SevenNet-0 (machine-learned potential) predicts that alpha-Sn [Fd-3m] has a mean atomic volume of 37 Å^3/atom. In the lab, Sn (Fd-3m) shows a volume of 34.19 Å³/atom (diffraction).
GGA-PBEsol predicts that TaLi₅O₅ [No. 12] has a mean atomic volume of 10 Å^3/atom.
CHGNet 0.3.0 (machine-learned potential) gives tetragonal MoGe₂ ((001) plane strained biaxially by -0.5%) a lowest optical phonon frequency at Γ (imaginary shown as negative) of -49.61 cm⁻¹.
DFT-LDA predicts that Ni₂PdSi₃ [No. 99] has a unit cell dimension a of 3.176 angstrom, a c lattice constant of 14.34 angstrom, a mass per unit volume of 7.072 g/cm³ and a mean nearest-neighbor separation of 2.315 angstrom.